DFT results

We ran GGA-PBEsol on the (10-10) surface of ordered Ge0.75Si0.25 [P63mc] (10.3 Å film, hydrogen-capped) and found that its ionization energy is 4.41 eV. We ran DFT-LDA on a (100) film of HfO2 (about 9 Å thick, with Zr for the outermost Hf) and found that its ionization energy is 5.30 eV. We ran r2SCAN meta-GGA on the (11-20) surface of ordered Na0.5Li0.5Cl [R-3m] (9.4 Å film) and found that its ionization energy is 6.69 eV. When the (11-20) surface of HgZrS3 [R-3c] (6.6 Å film) is calculated with WC, the ionization energy is 5.92 eV. We ran PBE0@PBE on substitutional P on the Se site in a sheet of MoSe2 (7.14% P) and found that its ionization energy is 5.81 eV. When the (110) surface of CsKMnH6 [F-43m] (9.0 Å film) is calculated with GGA-PBE, the ionization energy is 4.89 eV. When a sheet of GeBi2Te4 [R3m] (1 layer) is calculated with vdW-DF-C09 (remark: doubtful), the ionization energy is 4.70 eV. When a nanosheet of SnZrS4 [P2/m] (1 layer) is calculated with r²SCAN+D3(BJ), the ionization energy is 6.90 eV. We ran PBE+D3 on the (11-20) surface of GaAl4P2Sb3 [R3m] (8.3 Å film) and found that its ionization energy is 4.85 eV. We ran optB86b-vdW on a sheet of 3R-MoSSe [R3m] (2 layers) (remark: doubtful) and found that its ionization energy is 6.00 eV. We ran AM05 on the (001) surface of Si-I (9.6 Å film, hydrogen-capped) and found that its ionization energy is 5.01 eV. We ran HSE06@PBE on the (010) surface of ordered Ge0.5Si0.5O2 [P21212] (9.4 Å film) and found that its ionization energy is 8.74 eV. We ran DFT-LDA on the (11-20) surface of Al3P2As [P3m1] (5.9 Å film) and found that its ionization energy is 5.65 eV. When the (11-20) surface of ordered Sn0.25Si0.75 [P3m1] (10.1 Å film, hydrogen-capped) is calculated with GGA-PBE, the ionization energy is 4.58 eV. When a nanosheet of ordered W0.5Mo0.5Te2 [C2/m] (3 layers) is calculated with PBE+D3(BJ), the ionization energy is 4.62 eV. We ran HSE06 hybrid DFT on a nanosheet of Ge2Sc2Se5 [P-3m1] (1 layer) and found that its ionization energy is 6.07 eV. We ran GGA-PBE on the (11-20) surface of Al2PAs [R3m] (9.9 Å film) and found that its ionization energy is 5.48 eV. We ran HSE06@PBE on the (010) surface of ordered Cd0.5Zn0.5Se [Pmc21] (7.2 Å film) and found that its ionization energy is 6.24 eV. When the (111) surface of diamond (C) (6.2 Å film, hydrogen-capped) is calculated with HSE03, the ionization energy is 4.26 eV. We ran HSE03 on the (110) surface of PbTlI3 [Cmcm] (13.1 Å film) and found that its ionization energy is 6.38 eV. We ran GGA-PBEsol on the (110) surface of ordered Hf0.5Ti0.5O2 [Pmc21] (10.7 Å film) and found that its ionization energy is 7.41 eV. We ran GGA-PBE on the (11-20) surface of ordered Cd0.5Zn0.5S [R3m] (3.9 Å film) and found that its ionization energy is 6.04 eV. When the (010) surface of ordered In0.25Al0.75As [Cm] (6.1 Å film) is calculated with GGA-PBEsol, the ionization energy is 5.28 eV. When the (110) surface of Ba2YTaO6 [Fm-3m] (12.0 Å film) is calculated with GGA-PBE, the ionization energy is 5.20 eV. We ran SCAN on the (010) surface of GaAl2As3 [Imm2] (6.1 Å film) and found that its ionization energy is 5.42 eV. We ran GGA-PBEsol on the (010) surface of ordered Ga0.4Al0.6P [Cm] (5.8 Å film) and found that its ionization energy is 5.59 eV. We ran GGA-PBE on the (010) surface of ordered GeS0.5Se0.25Te0.25 [Cm] (4.0 Å film) and found that its ionization energy is 5.06 eV. When a nanosheet of Sb2Te3 is calculated with r2SCAN meta-GGA, the ionization energy is 5.10 eV. When the (11-20) surface of SnPbSeTe [R3m] (4.4 Å film) is calculated with HSE06@PBE, the ionization energy is 4.95 eV. In experiments on SnSe (orthorhombic (GeS-type, Pnma)), the ionisation energy is 4.92 eV ((100) face, XPS secondary cut-off). We ran GGA-PBEsol on the (001) surface of rock-salt SnSe (12.0 Å film) and found that its ionization energy is 4.23 eV. We ran HSE06@PBE on the (001) surface of cerussite (PbCO3) (12.8 Å film) and found that its ionization energy is 7.32 eV. When the (101) surface of tetragonal PtS (12.2 Å film) is calculated with PBE0@PBE, the ionization energy is 6.69 eV.